formula  symmetry  system  measured  functional  remark  electron affinity [eV]
SiSn  F-43m  (110) facet, 6.4 Å thick hydrogen-passivated film  -  RPBE  -  3.1
GaAl2N3 (gallium aluminum nitride)  -  (010) slab, slab thickness ca. 14 Å, Miller indices {110} in the underlying cubic lattice, Y substitution at the outermost Al positions  -  PBE  -  1.8
potassium metaantimonate  R-3  (10-11) facet, d_slab = 18.2 Å  -  PBE0  -  1.3
disilver carbonate  P21/m  (001) facet, d_slab = 15.0 Å  -  RPBE  -  5.0
Ga8Se7S  Cm  free-standing 2D crystal, 2L  -  LDA  doubtful  4.3
rutile germanium(IV) oxide  P42/mnm  (100) facet, d_slab = 6.6 Å  -  LDA  -  6.5
orthorhombic zinc monoantimonide  Pbca  (001) facet, d_slab = 12.3 Å  -  PBE  -  4.2
SrZnPF  -  (100) film, about 8 Å thick, with Mg for the outermost Zn  -  PBE  -  2.8
lanthanum yttriate  P3m1  (11-20) facet, d_slab = 7.6 Å  -  WC  -  0.7
SnSi2Ge3  Imm2  (010) facet, 12.1 Å thick hydrogen-passivated film  -  PBE  -  3.3
In2GaSb3 (indium gallium antimonide)  I-4m2  (100) facet, d_slab = 9.2 Å  -  PBE  -  4.0
tetragonal lanthanum orthoniobate  -  (001) facet, d_slab = 5.9 Å  -  PBE  -  2.7
thortveitite-type cadmium diarsenate  C2/m  (110) facet, d_slab = 16.4 Å  -  LDA  -  5.8
Rh2S3  R-3c  (0001) surface, 10.6 Å film  -  PBEsol  -  4.9
monoclinic diarsenic tritelluride  -  free-standing 2D crystal, 1L  -  HSE06@PBE  -  4.0
ScIn3Te4  -  (100) film, about 8 Å thick  -  HSE06  -  4.3
Mg2CdZnS4  R-3m  (11-20) surface, 5.5 Å film  -  LAK  -  4.4
zinc blende SnGe  -  (110) facet, 6.6 Å thick hydrogen-passivated film  -  PBEsol  -  3.7
PbCdTe2 (lead cadmium telluride)  R3m  free-standing 2D crystal, 3L  -  PBE+D3(BJ)  doubtful  4.8
matlockite-type SrFCl  P4/nmm  (100) facet, d_slab = 8.3 Å  -  PBE  -  1.5
wurtzite AlAs  P63mc  (10-10) surface, 17.4 Å film  AlAs (F-43m): electron affinity = 3.5 eV (approximate value)  WC  -  3.9
BiSbI6  R3  free-standing 2D crystal, 2L  -  HSE06@PBE  -  3.7
CdBrI  P3m1  sheet, 2 layers  -  PBE+D3  doubtful  4.3
aluminum trihydride  Pnnm  (010) facet, d_slab = 7.3 Å  -  revPBE+D3(BJ)  doubtful: the cells may differ in a second way, such as a distortion that only some of them made, so their differences needn't come from the stated change  3.9
Hg2Zn3S5 (mercury zinc sulfide)  R3m  (11-20) facet, d_slab = 3.9 Å  -  HSEsol  -  3.5
MgZn3O4 (magnesium zinc oxide)  Cm  (010) facet, d_slab = 8.1 Å  -  PBEsol  -  4.2
rhombohedral elemental bismuth  R-3m  (0001) facet, d_slab = 3.9 Å  -  PBEsol  -  4.2
Al4As3Sb  Cm  (010) facet, d_slab = 4.1 Å  -  PBEsol  -  3.8
K5Sr2As3 (potassium strontium arsenide)  I4/mmm  (100) facet, d_slab = 10.8 Å  -  PBEsol  -  2.4
WMoTe4 (tungsten molybdenum telluride)  Cm  free-standing 2D crystal, 2L  -  PBE+D3(BJ)  doubtful  3.7
Cd2PCl  P3m1  (11-20) facet, d_slab = 4.3 Å  -  SCAN  -  3.7
indium(II) selenide  R3m  free-standing 2D crystal, 3L  InSe (layered, R3m): electron affinity = 4.45 eV (few layers)  PBEsol+D3(BJ)  -  4.8